With r2SCAN, we obtain for copper aluminum ditelluride [I$\bar{4}$2d, no. 122] ((001) in-plane biaxial strain of -0.8%) an average volume per atom of 27 Å3/atom.

Calculations on Pd$_{3}$InSnSe$_{2}$ [R$\bar{3}$m, no. 166] with SG4 yield a density of states within about 0.2 eV of the Fermi energy of 0.601 states/eV per atom.

With PBEsol, we obtain for Cu$_{2}$Te$_{2}$S [C2/m, no. 12] ((001) in-plane biaxial strain of -3%) a lowest zone-center optical phonon frequency (negative if imaginary) of 34.46 cm^-1.

Calculations on Cu$_{2}$CdGeSe$_{2}$S$_{2}$ [P1, no. 1] with r2SCAN (remark: without LO-TO splitting) yield a highest Γ-point phonon frequency of 339 cm^-1.

Calculations on Si2GeSn [R-3m] with LDA yield an average volume per atom of 23 Å3/atom.

With HSE06, we obtain for Mg2Cd2SeS3 [Imm2] a mean separation ⟨d⟩ between selenium and its 6 closest neighbors of 2.730 angstrom.

Calculations on VPd$_{2}$Pt [P4/mmm, no. 123] ((100) in-plane biaxial strain of -1.6%) with PBEsol yield a total magnetic moment per atom of 0.3 μB per atom.

Calculations on RuCuAl [Cmcm, no. 63] with HSE06 yield a lowest zone-center optical phonon frequency (negative if imaginary) of 58.78 cm^-1.

Calculations on Cs2WO2S2 [C2/c] (-2.25% biaxial strain in the (001) plane) with DD-RSH-CAM+SOC yield a theoretical bandgap energy of 4.9 eV.

With r2SCAN, we obtain for Ti3Mo2Rh [P4/mmm] a bulk resistivity at room temperature of 25 μΩ·cm.

With r2SCAN, we obtain for iron monoboride [Cmcm, no. 63] ((001) in-plane biaxial strain of +1.2%) an average volume per atom of 8 Å3/atom. As measured, unstrained FeB (Pnma) has a volume of 8.23 Å³/atom (300 K, diffraction).

Calculations on ZrMo$_{2}$C$_{2}$ [Immm, no. 71] with PET-MAD-S 1.6 (machine-learned potential) yield a ΔE$_{f}$ of -0.4 eV per atom.

Calculations on Pb$_{2}$ZnO$_{3}$ [Immm, no. 71] with HSE06 yield a theoretical direct gap E$_{g}$,dir of 1.547 eV.

With MACE-MPA-0 (machine-learned potential), we obtain for PbZn$_{3}$STe$_{3}$ [R3m, no. 160] an elastic tensor component C$_{11}$ of 56.53 GPa, an elastic tensor component C$_{12}$ of 30.33 GPa, an elastic tensor component C$_{13}$ of 24.16 GPa, an elastic tensor component C$_{33}$ of 75.31 GPa and an elastic tensor component C$_{44}$ of -4.13 GPa.

Calculations on SnSi$_{5}$ [I$\bar{4}$m2, no. 119] (pressurized to 4.5 GPa) with PET-OMAD-S (machine-learned potential) yield an average volume per atom of 21 Å3/atom.

With r2SCAN, we obtain for Ti2CSi [Pmc21] a density of states within about 0.2 eV of the Fermi energy of 0.229 states/eV per atom.

With r2SCAN, we obtain for magnesium oxide [Fm$\bar{3}$m, no. 225] (-0.8% uniaxial deformation along [110]) an average volume per atom of 9 Å3/atom. As measured, unstrained MgO (Fm-3m) has a volume of 9.44 Å³/atom (diffraction).

Calculations on ScPdPtSn [F$\bar{4}$3m, no. 216] with HSE06 yield a density of states within about 0.2 eV of the Fermi energy of 0.358 states/eV per atom, a mean magnitude of the group velocity on the Fermi surface of 7.240 10⁵ m/s, a Voigt–Reuss–Hill shear modulus of 36.37 GPa, an E$_{Hill}$ of 100.9 GPa, an elastic tensor component C$_{11}$ of 167.6 GPa and an elastic tensor component C$_{12}$ of 138.9 GPa.

With r2SCAN, we obtain for TiSiC$_{2}$ [Pmn2$_{1}$, no. 31] (remark: doubtful) a hole effective mass (harmonic mean over directions) of 1.457 mₑ.

Calculations on Ti$_{3}$HfCN$_{3}$ [P4mm, no. 99] with r2SCAN yield an average volume per atom of 10 Å3/atom.

With rVV10, we obtain for Sc$_{2}$GeSb$_{2}$Te$_{7}$ [P$\bar{3}$m1, no. 164] a hole effective mass (harmonic mean over directions) of 0.592 mₑ, a Voigt–Reuss–Hill shear modulus of 17.89 GPa, an E$_{Hill}$ of 45.38 GPa, an elastic tensor component C$_{11}$ of 68.47 GPa and an elastic tensor component C$_{12}$ of 19.78 GPa.

With DD-PBE0, we obtain for half-Heusler HfRhBi (using the HfRhSb cell parameters) a theoretical direct gap E$_{g}$,dir of 0.915 eV.

Calculations on PbSe2 [I4/mcm] (-0.75% uniaxial strain along [100]) with PBEsol yield a lowest zone-center optical phonon frequency (negative if imaginary) of -48.40 cm^-1.

Calculations on Hf$_{6}$Nb$_{2}$VIn$_{3}$ [Cmmm, no. 65] with PET-OMat-S (machine-learned potential) yield an average volume per atom of 21 Å3/atom.

With HSE06, we obtain for osmium disilicide [Fm$\bar{3}$m, no. 225] (using the FeSi$_{2}$ cell parameters) a density of states within about 0.2 eV of the Fermi energy of 0.470 states/eV per atom and a mean magnitude of the group velocity on the Fermi surface of 8.356 10⁵ m/s.

With r2SCAN, we obtain for InAlPSb [R3m, no. 160] an average volume per atom of 27 Å3/atom.

With PBEsol, we obtain for In$_{2}$Al$_{3}$As$_{3}$Sb$_{2}$ [Imm2, no. 44] a longitudinal acoustic velocity (polycrystalline average) of 4.505 km s⁻¹, a v$_{t}$ (polycrystal) of 2.470 km s⁻¹ and a Debye temperature derived from elastic moduli of 272.5 K.

Calculations on CaTiSb$_{2}$ [R3m, no. 160] with PBEsol yield a density of states within about 0.2 eV of the Fermi energy of 0.446 states/eV per atom and a mean magnitude of the group velocity on the Fermi surface of 3.950 10⁵ m/s.

Calculations on Ba3Sr [P-6m2] with PBEsol yield a lattice parameter a of 4.294 angstrom, a c lattice constant of 14.14 angstrom, a calculated density of 3.674 g cm⁻³ and a mean nearest-neighbour distance of 4.294 angstrom.

Calculations on Ca$_{2}$N$_{2}$S [C2/c, no. 15] with LDA (remark: doubtful: it includes the strain energy of another functional's geometry) yield a ΔE$_{f}$ of -1.4 eV per atom.

With MACE-MPA-0 (machine-learned potential), we obtain for SrGaP [P4/nmm, no. 129] a lowest zone-center optical phonon frequency (negative if imaginary) of -40.81 cm^-1.

Calculations on Ge7C3 [Imm2] with HSE06 yield a density of states within about 0.2 eV of the Fermi energy of 0.040 states/eV per atom.